Computed values

formula; space group; case; theory; remark; result; observed
monoclinic Ca2TiSnO6; P21/c; -; HSE; -; "calculated least direct gap 4.96 eV; calculated band gap with spin-orbit coupling 4.84 eV"; -
orthorhombic Ta3WTe2S6; Imm2; -; vdW-DF3-opt2; -; magnetic moment 0.00 μB/atom; -
monoclinic TmY15O24; C2; -; r²SCAN; -; volume 14.9 Å³/atom; -
zabuyelite (dilithium carbonate); -; -; r²SCAN; -; volume 9.6 Å³/atom; volume = 9.74 Å³/atom (diffraction)
Sc2Cu17; P63/mmc; -; r²SCAN; -; magnetic moment 0.00 μB/atom; -
hexagonal NbVInC; P63mc; -; GGA-PBEsol; -; calculated band gap 0.00 eV; -
triclinic Cu2InAlSe3S; P1; -; an optimally tuned hybrid with spin-orbit coupling; -; calculated band gap 1.74 eV; -
orthorhombic CaHf3O; Cmcm; -; r²SCAN; -; magnetic moment 0.00 μB/atom; -
tetragonal Mg4In5Al; P4/m; (201) slab; r²SCAN; -; surface energy 0.57 J/m2; -
tetragonal MgTaIr2; I4/mmm; -; r²SCAN; -; "density 15.91 g/cm³; energy above competing phases -27 meV/atom; cohesive energy 6.66 eV/atom; states at Fermi level 0.22 per eV per atom"; -
orthorhombic YMoO3; Pnma; -; Meep, on r2SCAN+U with the gap of HSE06; -; "wire-grid extinction ratio at 193 nm 40.3 dB; wire-grid transmittance at 193 nm 18 %"; -
cubic CsAu3Te3; Pm-3n; (221) slab; r2SCAN+rVV10; perhaps lowered by a distortion; surface energy 0.31 J/m2; -
cubic Ti3NbC4; Pm-3m; -; r²SCAN; -; "spin polarisation of the current, negative for the minority spin 0.00 %; lowest plasma frequency of any direction 5.03 eV; highest plasma frequency of any direction 5.03 eV; resistivity times mean free path 13.2 10⁻¹⁶ Ω m²; resistivity times mean free path, along the best axis 13.2 10⁻¹⁶ Ω m²; resistivity times mean free path, along the worst axis 13.2 10⁻¹⁶ Ω m²"; -
hexagonal tantalum digermanide; P6222; -; r²SCAN; -; volume 16.0 Å³/atom; volume = 15.79 Å³/atom (diffraction)
triclinic Ti3Sn2O10; P1; -; r²SCAN; -; formation energy -2.72 eV/atom; -
pyrochlore cadmium pyrotantalate; -; -; r²SCAN; without LO-TO splitting; highest zone-center phonon 921 cm-1; -